Simulation summary

Q: What does DFT (r2SCAN) give for tetragonal Co$_{8}$Ga in I4/mmm, #139?
A: The density is 8.99 g/cm³, the energy above competing phases is 23 meV/atom, the cohesive energy is 4.54 eV/atom and the states at Fermi level is 0.59 per eV per atom.

Task: estimate the DFT (r2SCAN) result for the rhombohedral Sc$_{3}$HfIrPt$_{3}$BiSb$_{3}$(01-11) surface in R3m, #160 (remark: may be polar).
Answer: surface energy 1.6 J/m2

Q: What does r2SCAN+rVV10 give for orthorhombic BiZn$_{2}$RhO$_{5}$ in Pmmm, #47?
A: The volume is 12 Å³/atom.

Q: What does DFT (r2SCAN) give for tetragonal MnInAl$_{2}$ in P4/mmm, #123?
A: The volume is 18 Å³/atom.

Task: estimate the r2SCAN+U result for rhombohedral Y$_{2}$O$_{3}$ (yttrium oxide) in R-3c, #167 (NM calculation).
Answer: volume 15 Å³/atom
Experimentally, Y2O3 (Ia-3) has a volume of 14.89 Å³/atom (diffraction).

Q: What does DFT (r2SCAN) give for trigonal TaB$_{6}$ in P-3m1, #164?
A: The density is 7.29 g/cm³, the energy above competing phases is 208 meV/atom, the cohesive energy is 6.58 eV/atom and the states at Fermi level is 0.16 per eV per atom.

Q: What does DFT (r2SCAN) give for La2Sn2Te in Amm2?
A: The energy of formation is -1.1 eV/atom.

Q: What does DFT (PBEsol) give for Ti4CrZn3Ga8 in P4/mmm (remark: the magnetic order is undecided)?
A: The largest atomic moment is 0.89 μB, the magnetisation is 0.00 T, the size of the spin polarisation at Fermi level is 0.00 % and the lead of parallel spins over the best other order is -1 meV per magnetic atom.